Computed values

AgAuCl₆ (R3̄, rhombohedral), -1.5% (0001) biaxial strain / DFT (PBEsol) (remark: without LO-TO splitting) / highest-frequency Γ mode without LO–TO splitting 308 cm^-1
CaBeZn2O4 (I-42m) / hybrid DFT (HSE06) (remark: without LO-TO splitting) / highest-frequency Γ mode without LO–TO splitting 685 cm^-1
Cs₂SeI₄ (I4/mmm, tetragonal), biaxially strained by +3% in the (001) plane, cell otherwise fixed / r2SCAN+D4 (remark: without LO-TO splitting) / highest-frequency Γ mode without LO–TO splitting 136 cm^-1
SnCdF₆ (P312, trigonal) / DFT (PBEsol) (remark: without LO-TO splitting) / highest-frequency Γ mode without LO–TO splitting 575 cm^-1
YLiTe₂ (R3m, rhombohedral) / HSE06+D3(BJ) (remark: without LO-TO splitting) / highest-frequency Γ mode without LO–TO splitting 324 cm^-1
Ag₄ScY (C2/m, monoclinic) / DFT (PBEsol) (remark: without LO-TO splitting) / highest-frequency Γ mode without LO–TO splitting 225 cm^-1
AuB (I4/mmm, tetragonal), in the PtB lattice / hybrid DFT (HSE06) (remark: without LO-TO splitting) / highest-frequency Γ mode without LO–TO splitting 993 cm^-1
ordered SrTe₀.₂₅Se₀.₇₅ (R3̄m, rhombohedral) / optPBE-vdW (remark: without LO-TO splitting) / highest-frequency Γ mode without LO–TO splitting 181 cm^-1
HfGeO4 (Cmmm), +2% biaxial strain in the (001) plane / DFT (PBEsol) (remark: without LO-TO splitting) / highest-frequency Γ mode without LO–TO splitting 760 cm^-1
ordered MgAs₀.₅P₃.₅ (P1, triclinic), -2% (001) biaxial strain / DFT (r2SCAN) (remark: without LO-TO splitting) / highest-frequency Γ mode without LO–TO splitting 488 cm^-1
Ir₃Hf (Pm3̄m, cubic), 2 GPa / vdW-DF-cx (remark: without LO-TO splitting) / highest-frequency Γ mode without LO–TO splitting 182 cm^-1
Ti₂ScN₃ (P3̄m1, trigonal) / DFT (PBEsol) (remark: without LO-TO splitting) / highest-frequency Γ mode without LO–TO splitting 582 cm^-1
ordered Sn₀.₁₂₅Si₀.₈₇₅ (Cm, monoclinic), -0.8% (001) biaxial strain / DFT (r2SCAN) (remark: without LO-TO splitting) / highest-frequency Γ mode without LO–TO splitting 513 cm^-1
Cu₂CaGeS₄ (I222, orthorhombic) / DFT (PBEsol) (remark: without LO-TO splitting) / highest-frequency Γ mode without LO–TO splitting 387 cm^-1
NbRu₂Zr₃N₆ (P3m1, trigonal) / MACE-MPA-0 (machine-learned potential) (remark: without LO-TO splitting) / highest-frequency Γ mode without LO–TO splitting 432 cm^-1
CuCNS (P63mc), +1% biaxial strain in the (10-10) plane / DFT (PBEsol) (remark: without LO-TO splitting) / highest-frequency Γ mode without LO–TO splitting 2155 cm^-1 [lab value: unstrained CuCNS (3-layer polytype, R3m): highest zone-centre phonon = 2173 cm⁻¹ (powder, Raman)]